Computed values

According to PBEsol+SOC, Eu2H3Br (space group P-3m1, No. 164) has a calculated band gap of 0.0 eV.
According to HSE, a neutral vacancy on the Si sublattice (V_Si) (site 1 of 9) in Sn2Si9C (space group P3m1, No. 156) (36-site supercell) (remark: doubtful: a label or description may not fit the structure that was computed) has an electronic density of states near the Fermi level (within about 0.4 eV) of 0.114 states/eV per atom.
According to r²SCAN, the (010) surface of Hg2Zn3S4Se (space group Cm) (7.9 Å film) has an ionisation energy of 6.1 eV.
According to HSE, a (001) slab of Zr-Pd-In compound ZrPdIn2 (space group Cmcm, No. 63) (slab thickness = 3.5 Å) has a work function of 4.0 eV.
According to HISS, Cs2Ni3S4 (space group Fmmm) has a calculated band gap of 2.9 eV.
According to r²SCAN, a (010) slab of tantalum vanadium carbide (TaV5C6) (space group C2/m, No. 12) (slab thickness = 4.4 Å) has an average nearest-neighbor distance of 2.040 Å, a film thickness (nucleus to nucleus) of 3.074 Å and a smallest interatomic separation of 1.973 Å.
At the r2SCAN+D4 level, a 2D sheet of indium gallium selenide (InGaSe2) (space group Pmma, No. 51) (1 layer thick) (remark: doubtful: it includes the strain energy of another functional's geometry) shows a formation energy per atom of -0.6 eV/atom.
At the GGA-PBEsol level, KScTeS (space group C2/m, No. 12) shows a Poisson's ratio from the Hill-averaged bulk and shear moduli of 0.297, a polycrystalline P-wave velocity of 3.897 km s⁻¹, a transverse sound velocity vt of the polycrystalline aggregate of 2.096 km s⁻¹ and a Debye temperature ΘD from the average sound velocity of 231.1 K.
At the GGA-PBEsol level, a neutral vacancy on the Zn sublattice (V_Zn) in HgZnSSe (space group R3m, No. 160) (28-site supercell) shows a calculated largest energy gap near the Fermi level of 0.303 eV and a calculated gap between the highest occupied and lowest unoccupied levels of 0.000 eV.
According to r²SCAN, a neutral Sr interstitial in Sr3Rh2Zn (space group R-3c) (24-atom cell) has a largest displacement of a host atom of 0.726 Å.
At the GGA-PBEsol level, the La-Fe-In compound La2FeIn8 (space group P4/mmm, No. 123) (remark: not the ground state) shows an electronic density of states near the Fermi level (within about 0.4 eV) of 0.627 states/eV per atom, a spin polarization near EF of -31.37 % and a largest local magnetic moment (spin contribution) of 1.652 μB.
According to AM05, neutral interstitial H (H_i) in Ti-Ru-Al compound Ti5Ru6Al (space group Immm, No. 71) (24-atom cell, chemical potentials of the pure elements) (remark: doubtful: it includes the strain energy of another functional's geometry) has a ΔEf of 0.0 eV.
According to optB86b-vdW, the (110) surface of AgCuSn (space group F-43m) (6.4 Å film) (remark: doubtful) has an electronic density of states near the Fermi level (within about 0.2 eV) of 0.404 states/eV per atom.
According to r²SCAN, a (001) slab of dipotassium hexabromoosmate (K2OsBr6) (space group C2/m, No. 12) (slab thickness = 11.9 Å) has a surface energy of 0.1 J m⁻².
According to r²SCAN, a neutral vacancy on the La sublattice (V_La) in barium magnesium lanthanum oxide (BaMgLa2O5) (space group Immm, No. 71) (45-site supercell) has a total spin moment ms of the cell of 3 μB and a largest local magnetic moment (spin contribution) of 0.564 μB.
According to rev-vdW-DF2, InSiS3 (space group P-31m) has a cell volume per atom of 22 Å³/atom.
According to HISS, calcium yttrium palladium germanide (CaYPd5Ge2) (space group P4/mmm, No. 123) has an electronic density of states near the Fermi level (within about 0.4 eV) of 0.367 states/eV per atom.
According to HSE, a neutral vacancy on the Pd sublattice (V_Pd) (site 1 of 3) in strontium palladium tin antimonide (Sr2Pd4SnSb3) (space group P-4m2, No. 115) (30-atom cell, chemical potentials of the pure elements) (remark: doubtful: it includes the strain energy of another functional's geometry) has a ΔEf of 1.6 eV.
At the r2SCAN+rVV10 level, a (110) slab of tungsten arsenide (WAs) (space group I4_1md, No. 109) (slab thickness = 5.9 Å) shows a work function of 4.5 eV.
At the GGA-PBEsol level, TaRu3Al2 (space group P4/mmm) shows a lowest ω_opt(Γ) (< 0 if imaginary) of 92.07 cm^-1.
According to r²SCAN, Zr5NbAu2 (space group P-4m2) has an electronic density of states near the Fermi level (within about 0.4 eV) of 0.829 states/eV per atom and a mixing enthalpy with respect to Pm-3n Nb3Au and Pm-3n Zr3Au of -4.756 meV atom⁻¹.
According to GGA-PBEsol, a (110) film of TaAuAg (about 8 Å thick, with Mg for the outermost Ag) has a work function of 4.4 eV.
At the r2SCAN+D3(BJ)-ATM level, diindium trisulfide (In2S3) (space group Pbam, No. 55) shows a cell volume per atom of 24 Å³/atom. Experiment gives In2S3 (R-3c) a volume of 21.83 Å³/atom (diffraction).
According to r²SCAN, the (010) surface of La3NTeSe (space group P21/m) (4.2 Å film) has a surface energy of 0.7 J m⁻².
According to HSE12, a neutral Ti-on-Zn antisite in Ti6ZnAs2 (space group P31m) (54-atom cell) has an electronic density of states near the Fermi level (within about 0.4 eV) of 0.456 states/eV per atom.
According to GGA-PBEsol, a (100) slab of tantalum aluminum germanide (Ta4AlGe) (space group I422, No. 97) (slab thickness = 9.4 Å) has a work function of 3.9 eV.
At the HISS level, a (100) slab of Sc-Ni-In-Sn compound Sc2NiIn2Sn4 (space group Cmmm, No. 65) (slab thickness = 8.5 Å) shows a calculated band gap of 0.0 eV.
At the r²SCAN level, neutral antisite Rh on the Ge sublattice (Rh_Ge) in rhodium aluminum germanide (RhAl6Ge2) (space group P31m, No. 157) (54-site supercell) shows a mean radial shift ⟨Δr⟩ of the defect's first neighbours (negative if inward) of -0.211 Å and a largest displacement of a host atom of 0.379 Å.
At the PET-MAD-S 1.6 (machine-learned potential) level, a neutral vacancy on the Ge sublattice (V_Ge) (site 2 of 5) in Sn6Ge5Si (space group P3m1, No. 156) (36-atom cell, chemical potentials of the pure elements) shows a ΔEf of 0.5 eV.
At the DFT-LDA level, BiTeSe4 (space group P2/m, No. 10) shows an electronic density of states near the Fermi level (within about 0.2 eV) of 0.436 states/eV per atom.
At the r2SCAN+D3(BJ) level, a 2D sheet of zirconium monotelluride (ZrTe) (space group P4/nmm, No. 129) (2 monolayers) shows a cleavage energy Ecl of 0.6 J m⁻².
At the r2SCAN50 level, a neutral Ca vacancy in CaZrF6 (space group Cmme) (32-atom cell) shows a calculated gap between the highest occupied and lowest unoccupied levels of 6.429 eV, a total spin moment ms of the cell of 2 μB and a largest local magnetic moment (spin contribution) of 0.510 μB.